DFT results

formula, symmetry, system, method, remark, result, experiment
Mo3SnS8, Pmm2, -1.2% biaxial strain in the (010) plane, PBE+D3(BJ), "doubtful: the average over energy may be far from the value at the Fermi level itself, and can even change the other way", DOS within ~0.4 eV of EF 0.225 states/eV per atom, -
Ti₂HfSe₆, -, "isolated sheet, on the lattice of HfZr2Se6", HSE, -, ionization potential 5.95 eV, -
In₅N₂Sb₃, I4̄m2, -, GGA-PBE, -, DOS within ~0.2 eV of EF 0.389 states/eV per atom, -
willemite-II Si3N4, I-43d, at 12 GPa, GFN1-xTB (tight binding), -, computed band gap Eg 4.75 eV, Si3N4 (amorphous) at ambient pressure: band gap 5.0 eV (stoichiometric)
TiSi₂O₆, C222, +2% biaxial strain in the (001) plane, GGA-PBE, -, first-shell Si bond distance (max.) 1.639 Å; lattice strain Δd/d0 of the (001) planes -2.529 %, -
Ta₃LaO₉, C2/m, +1% uniaxial strain along [010], GGA-PBEsol, doubtful, conduction-band effective mass 0.46 mₑ, -
Zr12MnCoTe4, P-62m, +2% biaxial strain in the (0001) plane, GGA-PBE, -, DOS within ~0.4 eV of EF 0.772 states/eV per atom, -
cuprous hydride, P6₃mc, -1% biaxial strain in the (10-10) plane, r²SCAN, -, computed minimum direct energy gap 1.627 eV, -
zinc telluride, P6₄22, -, bond-order (force field), doubtful: it relaxed to a cell whose proportions differ from the given one's by over 8%, cell volume per atom 24.6 Å3/atom, ZnTe (F-43m): volume 28.08 Å³/atom (diffraction)
Na2MgZnAs2, P-4m2, -, HSE06@PBE, -, computed band gap Eg 1.31 eV, -
WNb₂ZrN₄, Cm, -, r²SCAN, -, computed band gap Eg 0.00 eV, -
Li₂NaRbO₂, Pmn2₁, -1.2% uniaxial strain along [001], r²SCAN, -, computed band gap Eg 2.14 eV, -
tetrataenite (FeNi), -, -, PW91, -, DOS within ~0.2 eV of EF 0.591 states/eV per atom; average electron speed at the Fermi level 4.808 10⁵ m/s; spin polarization near EF -43.89 %; maximum atom-resolved spin moment 2.749 Bohr magnetons, "Fe0.5Ni0.5 (alloy, Fm-3m): ordered moment 2.54 μB (single crystal, for Fe, 300 K, disordered, neutron scattering)"
ordered PdGe₀.₅Si₀.₅, Pmn2₁, "+1.5% biaxial strain in the (001) plane, other dimensions held", LDA, -, DOS within ~0.2 eV of EF 0.236 states/eV per atom; elastic strain energy 7.265 meV/atom; mean in-plane stress σ∥ (positive = tensile) 4.990 GPa, -
tetragonal perovskite barium metatitanate, -, -, GGA-PBE, -, cell volume per atom 13.4 Å3/atom, "volume 12.81 Å³/atom (298 K, diffraction)"
Cu2ClI, R-3m, -, GGA-PBEsol, -, formation energy -0.08 eV/atom, -
In2GaAsSb2, Pmn21, -, r2SCANh, doubtful, computed band gap Eg 0.24 eV, -
CuCoSbP, P3m1, +1% biaxial strain in the (11-20) plane, r²SCAN, -, cell volume per atom 15.8 Å3/atom, -
SnCa₂PCl₃, P4/mmm, -, PET-OMat-S (machine-learned potential), without LO-TO splitting, highest phonon wavenumber at q = 0 (without LO–TO splitting) 234 cm⁻¹, -
BiInAgNi₂, P3m1, -, GGA-PBEsol, -, cell volume per atom 17.7 Å3/atom, -
Co₆Cr₆C, Fd3̄m, -, GGA-PBE, -, cell volume per atom 10.6 Å3/atom, -
lead zirconate titanate 50/50, Amm2, -, PBE+U, -, conduction-band effective mass 0.31 mₑ, -
VWS₄, P6̄m2, +3% shear strain between [0001] and [11-20], PBE+D3(BJ), -, computed band gap Eg 0.00 eV, -
MgZn3Se2Te2, P3m1, "+2.4% biaxial strain in the (0001) plane, other dimensions held", HSE, -, computed band gap Eg 1.62 eV, -
TiZrSr₂O₆, P4/mbm, -, rigid-ion Morse (force field), -, cell volume per atom 13.1 Å3/atom, -
VTi₂Zr₂N₅, R3̄m, -1.6% biaxial strain in the (0001) plane, SevenNet-0 (machine-learned potential), -, cell volume per atom 10.5 Å3/atom, -
NbSc₂SrO₆, R32, at 6 GPa, GGA-PBE, -, D(EF) 0.607 states/eV per atom, -
Ni₂Pd₂SiGe₃, Pm, -3% biaxial strain in the (001) plane, GGA-PBE, -, first-shell Ni bond distance (max.) 2.936 Å; lattice strain Δd/d0 of the (001) planes 3.755 %, -
SrSi2-type barium silicide, -, -, GGA-PBEsol, -, G_VRH 35.18 GPa; Hill Young's modulus EH 87.77 GPa; C11 89.37 GPa; C12 42.15 GPa; C44 45.97 GPa; Hill-averaged Poisson ratio 0.247, -
Fe3Co5, Pmm2, -, EAM (force field), -, lowest zone-center optical phonon frequency (negative if imaginary) 53.63 cm⁻¹, -
NbRuSr₂O₆, I4/m, -, r²SCAN, -, net spin moment 0.10 Bohr magnetons per atom, -
ordered Hf₀.₅Ti₀.₅Si₂, Amm2, -, LAK, doubtful: it includes the strain energy of another functional's geometry, formation energy -0.42 eV/atom, -